Simulation summary

At the BLYP level, BeSO4 (space group I-4) shows an a-axis lattice constant of 4.675 angstrom and a unit-cell edge length c of 7.012 angstrom. Experiment gives it a = 4.49, c = 6.9 Å (diffraction).
At the DFT (PBEsol) level, tolbachite (CuCl2) (space group C2/m) shows a spin magnetic moment of Cu of 0.45 μ_B. Measurements on it find an ordered moment of 0.5 μB (monoclinic layered, for Cu, 2 K, neutron powder diffraction).
At the RPBE level, dhcp La shows a V/N of 39.1 Å³/atom. In experiments on it, the volume is 37.42 Å³/atom (diffraction).
According to DFT (PBE), O3-LiCoO2 (remark: the highest polar mode's) has a TO phonon frequency at Γ of 522 cm-1.